r²SCAN gives HfV3C2N2 (space group P3m1) a volume per atom of 9.9 Å3/atom.

rVV10 predicts that BeSe (space group No. 129) (+1% [100] uniaxial strain) has a volume per atom of 19.0 Å3/atom.

r²SCAN+SOC predicts that Be2Zn3CdSe4Te2 (space group No. 1) has a volume per atom of 23.5 Å3/atom.

HISS gives SrMn2Sb2 (space group No. 164) (biaxially strained by +1% in the (0001) plane) (remark: not the ground state; doubtful: it relaxed to a cell whose proportions differ from the given one's by over 8%) a volume per atom of 30.1 Å3/atom.

GGA-PBEsol gives Sc4AlN5 (space group No. 87) a volume per atom of 10.6 Å3/atom.

GGA-PBEsol gives MgZnO2 (space group P-4m2) a volume per atom of 11.8 Å3/atom.

MACE-MPA-0 (machine-learned potential) gives Co4Si (space group I4/m) (-0.5% uniaxial strain along [001]) a volume per atom of 10.7 Å3/atom.

LDA predicts that BaAs (space group P-6m2) has a volume per atom of 34.0 Å3/atom.

OFR2 predicts that GeC (space group R-3m) (-1.5% biaxial strain in the (10-10) plane) has a volume per atom of 12.0 Å3/atom.

r²SCAN gives Ni6In2N (space group No. 225) a volume per atom of 11.9 Å3/atom.

HSE predicts that MnAlSn (space group No. 62) (biaxially strained by -1.6% in the (001) plane) has a volume per atom of 14.9 Å3/atom.

rVV10 predicts that Pb4Br4ICl3 (space group No. 8) has a volume per atom of 34.2 Å3/atom.

AM05 predicts that Ti2GeSi2 (space group No. 71) has a volume per atom of 15.1 Å3/atom.

r²SCAN predicts that Ni2Ge (space group No. 194) (biaxially strained by +2% in the (0001) plane) has a volume per atom of 11.8 Å3/atom.

GGA-PBEsol predicts that La2CoNiS6 (space group No. 148) has a volume per atom of 17.8 Å3/atom.

r²SCAN gives SiO2 (space group Ibam) a volume per atom of 12.9 Å3/atom. Experimentally, SiO2 (P3221) has a volume of 12.55 Å³/atom (diffraction).

HSE predicts that TlCu2InCl6 (space group No. 148) (at 1 GPa) has a volume per atom of 27.1 Å3/atom.

MS-B86bl gives Y2Ni4Ge2SbAs (space group No. 38) a volume per atom of 16.8 Å3/atom.

r²SCAN gives Lu2S (space group P4/nmm) a volume per atom of 23.0 Å3/atom.

MACE-MPA-0 (machine-learned potential) gives AuAgO2 (space group Pmna) (remark: doubtful: it relaxed to a cell whose proportions differ from the given one's by over 8%) a volume per atom of 15.5 Å3/atom.

PET-OMat-S (machine-learned potential) predicts that La2PdCu (space group No. 123) has a volume per atom of 24.7 Å3/atom.

SevenNet-l3i5 (machine-learned potential) gives Mg2YAg (space group F-43m) a volume per atom of 22.7 Å3/atom.

GGA-PBEsol gives TiPdIrAu (space group No. 119) a volume per atom of 15.0 Å3/atom.

r²SCAN predicts that MgLaScZrO (space group Pmmm) has a volume per atom of 20.8 Å3/atom.

optB88-vdW predicts that delafossite PdCoO2 (space group R-3m) (+1.6% biaxial strain in the (10-10) plane) has a volume per atom of 10.8 Å3/atom.

GGA-PBEsol predicts that Ir4Cu3 (space group No. 146) has a volume per atom of 13.1 Å3/atom.

MS-PBEl predicts that RaNaSF (space group No. 129) has a volume per atom of 24.6 Å3/atom.

GGA-PBEsol predicts that WPt3 (space group No. 194) has a volume per atom of 15.1 Å3/atom.

r²SCAN predicts that Ru4PtNi (space group No. 65) has a volume per atom of 13.4 Å3/atom.

GGA-PBEsol predicts that MgPb4S5 (space group No. 160) has a volume per atom of 30.8 Å3/atom.

GGA-PBEsol gives Co2HfGa (space group P4/mmm) (+1.5% biaxial strain in the (001) plane) a volume per atom of 13.3 Å3/atom.

r²SCAN gives Cd5MgSSe5 (space group No. 146) a volume per atom of 27.8 Å3/atom.